ZrHfCN (P3m1) | SevenNet-l3i5 (machine-learned potential) (remark: without LO-TO splitting) | highest-frequency Γ mode without LO–TO splitting 720 1/cm
SiC (silicon carbide) (P6̄m2), -1.5% equibiaxial strain in (0001) | LDA (remark: without LO-TO splitting) | highest-frequency Γ mode without LO–TO splitting 1080 1/cm [experiment: unstrained SiC (3C (zinc blende), F-43m): highest zone-centre phonon = 797.5 cm⁻¹ (292 K, FTIR reflectance)]
B1 table salt, P = 6 GPa | PET-OMAD-S (machine-learned potential) (remark: without LO-TO splitting) | highest-frequency Γ mode without LO–TO splitting 238 1/cm [experiment: NaCl (Fm-3m): highest zone-centre phonon = 164 cm⁻¹ (film, far-infrared transmission)]
Li₃As (lithium arsenide) (P6₃/mmc) | PET-OMAD-S (machine-learned potential) (remark: without LO-TO splitting) | highest-frequency Γ mode without LO–TO splitting 458 1/cm
KF (Fm-3m), +1.5% biaxial strain in the (001) plane | PBEsol (remark: without LO-TO splitting) | highest-frequency Γ mode without LO–TO splitting 194 1/cm [experiment: unstrained KF (Fm-3m): highest zone-centre phonon = 185.8 cm⁻¹]
Al₂NP (R3̄m) | PET-OMAD-S (machine-learned potential) (remark: without LO-TO splitting) | highest-frequency Γ mode without LO–TO splitting 494 1/cm
delafossite CuAlO2 (R-3m), at 6 GPa | PET-OMAD-S (machine-learned potential) (remark: without LO-TO splitting) | highest-frequency Γ mode without LO–TO splitting 774 1/cm [experiment: CuAlO2 (rhombohedral delafossite, R-3m) at ambient pressure: highest zone-centre phonon = 767.2 cm⁻¹ (Raman spectroscopy)]
Ti₃ZrN₂ (Amm2) | PET-OMat-S (machine-learned potential) (remark: without LO-TO splitting) | highest-frequency Γ mode without LO–TO splitting 567 1/cm
RuWSi (F4̄3m) | r2SCAN (remark: without LO-TO splitting) | highest-frequency Γ mode without LO–TO splitting 318 1/cm
CaSSe₄ (Cmcm) | MACE-MPA-0 (machine-learned potential) (remark: without LO-TO splitting) | highest-frequency Γ mode without LO–TO splitting 330 1/cm
Co₂AgTa (P4/mmm) | PBEsol (remark: without LO-TO splitting) | highest-frequency Γ mode without LO–TO splitting 264 1/cm
GaBP₂ (R3m) | PET-OMAD-S (machine-learned potential) (remark: without LO-TO splitting) | highest-frequency Γ mode without LO–TO splitting 706 1/cm